Calculated properties

* Fe6CoPt [P4/mmm], -3.6% uniaxial strain along [110], other dimensions held: PBE mean NN distance 2.468 Å, minimum first-shell distance around Co 2.444 Å, longest Co bond length in the first coordination shell 2.444 Å
* TiNb4VN6 [Pmm2], at 12 GPa: BLYP average DOS within approximately ±0.4 eV of the Fermi level 0.526 states/eV per atom
* infinite-layer CoCaO2 [#123], under uniaxial strain of +2% in the [100] direction: PW91 calculated E_g 0.00 eV
* pyrite-type HAlO2, +2.4% strain along [001], no Poisson relaxation: PBE calculated E_g 5.27 eV
* θ-CuAl2 [#140]: LDA average DOS within approximately ±0.2 eV of the Fermi level 0.340 states/eV per atom
* hexagonal W2TaN3 [#187], under uniaxial strain of +1% in the [0001] direction: PBEsol average DOS within approximately ±0.4 eV of the Fermi level 0.386 states/eV per atom, strain energy 2.081 meV/atom, stress along the uniaxial loading direction (positive for tension) 6.565 GPa
* cubic BAs [F-43m], -0.8% biaxial strain in the (001) plane: RPBE volume per atom 14.3 Å³/atom [observed: unstrained BAs (F-43m): volume 13.63 Å³/atom (diffraction)]
* tetragonal Bi2O2Se (bismuth oxyselenide) [#139], -4.5% strain along [001], no Poisson relaxation: PBEsol strain energy 16.86 meV/atom, stress along the uniaxial loading direction (positive for tension) -6.633 GPa
* tetragonal Pb5Li2 [#127]: PBEsol volume per atom 26.1 Å³/atom
* AlGaN2 [P4/mmm], +1% uniaxial strain along [110]: r2SCAN volume per atom 8.9 Å³/atom
* tetragonal Nb2CrN3 [#139]: LDA (remark: not the ground state) magnetic moment 0.43 μB/atom
* CsCl-type CsAu [Pm-3m], at 8 GPa: B3LYP calculated E_g 1.37 eV [observed: CsAu (Pm-3m) at ambient pressure: optical gap 2.5 eV (strong excitonic absorption threshold, weaker absorption at lower energies, optical absorption)]
* CoNiSn [P3m1]: PBEsol ρ_calc 9.841 g/cm³, mean NN distance 2.495 Å, lattice parameter a 4.212 Å, lattice constant c 5.192 Å, average of the 11 shortest interatomic distances from the Sn site 2.646 Å
* Nb2CuAl [Pmmm]: PBEsol average DOS within approximately ±0.2 eV of the Fermi level 0.654 states/eV per atom, mean carrier speed at the Fermi energy 3.915 10⁵ m/s
* rhombohedral In2Zn2CdO6 [#160]: SevenNet-0 (machine-learned potential) heat of formation -1.40 eV/atom
* hcp iridium [#194], (0001)-plane biaxial strain: -3%, cell clamped out of plane: PBE mean NN distance 2.667 Å, minimum first-shell distance around Ir 2.667 Å, longest Ir bond length in the first coordination shell 2.708 Å
* monoclinic AlCuAg2 [#15]: TPSS average DOS within approximately ±0.4 eV of the Fermi level 0.271 states/eV per atom
* CdCuGeSiO6 [R3]: r2SCAN volume per atom 10.1 Å³/atom
* YSc4N5 [Immm], +3% shear strain between [100] and [010]: r2SCAN strain energy 5.547 meV/atom, shear stress 4.878 GPa
* trigonal ordered In0.125Ga0.875Se [#156], (0001)-plane biaxial strain: -4.5%, cell clamped out of plane: MACE-MPA-0+D3(BJ) (machine-learned potential) strain energy 40.56 meV/atom, average in-plane normal stress (+ tensile, − compressive) -6.492 GPa
* cubic TaSi3Ge4 [#215]: LDA ρ_calc 5.234 g/cm³, mean NN distance 2.419 Å, lattice parameter a 5.608 Å, average of the 4 shortest interatomic distances from the Ta site 2.484 Å
* orthorhombic SnHfSrBaO6 [#47], +1.6% strain along [010], no Poisson relaxation: PBE m_e* 0.34 m_0
* monoclinic Cd2MgSe3 [#4], under uniaxial strain of +0.5% in the [010] direction: r2SCAN hole effective mass m_h* harmonically averaged over directions 0.418 m_0, strain energy 0.095 meV/atom, stress along the uniaxial loading direction (positive for tension) 0.219 GPa
* cubic Ir4TiNb [#216]: PBEsol ρ_calc 16.08 g/cm³, mean NN distance 2.694 Å, lattice parameter a 7.215 Å, average of the 16 shortest interatomic distances from the Nb site 3.025 Å